Formula & Space group & Case & Method & V/N [Å³ per atom] & experiment \\
\hline
hexagonal Pt6GeSi2 & P-6 & [0001] axis strained uniaxially by -1% & PBEsol & 14.6 & - \\
Co2Au3In3 & P3m1 & +3% uniaxial strain along [0001] & rVV10 & 21.6 & - \\
cubic Ta3Al & Pm-3n & - & LDA & 16.7 & - \\
In4Al2P3Sb3 & Cm & +1.2% uniaxial strain along [100] & r2SCAN & 28.2 & - \\
hexagonal KSn2SbF2 & P-6m2 & at a pressure of 2 GPa & PET-OMat-S (machine-learned potential) & 23.9 & - \\
ramsdellite MnO2 & Pnma & +1.5% biaxial strain parallel to (001) & PBE & 10.3 & unstrained MnO2 (Pnma): volume 9.85 Å³/atom (diffraction) \\
monoclinic CoNiSi4 & C2/m & +1% biaxial strain parallel to (001) & SevenNet-l3i5 (machine-learned potential) & 13.0 & - \\
Sr2AlNbO6 & P4/mmm & -0.75% uniaxial strain along [100] & PBEsol & 11.9 & - \\
orthorhombic Mn2PtPd & Pmmm & [100] axis strained uniaxially by +2.4% & PBEsol & 14.1 & - \\
greenockite (CdS) & - & +2.4% biaxial strain parallel to (0001) & PET-MAD-S 1.6+D3(BJ) (machine-learned potential) & 25.5 & unstrained CdS (P63mc): volume 25.12 Å³/atom (diffraction) \\
rhombohedral ScZnGaO4 & R3m & - & MACE-MPA-0 (machine-learned potential) & 12.1 & - \\
LiSrGaP2 & I-4m2 & - & SevenNet-l3i5 (machine-learned potential) & 20.2 & - \\